DFT results

When Pd (Fm-3m) is measured, the volume is 14.75 Å³/atom (diffraction). We ran SCAN on Pd (#229) and found that its volume per atom is 15.0 Å3/atom. When BaCaHf2O6 (#225) is calculated with DFT (r2SCAN), the volume per atom is 14.1 Å3/atom. When NaTi6Cr2O13 (#148) is calculated with PBE+U, the volume per atom is 11.2 Å3/atom. When CuAu-ordered In0.5Ga0.5P (#115) is calculated with DFT-PBEsol, the volume per atom is 22.6 Å3/atom.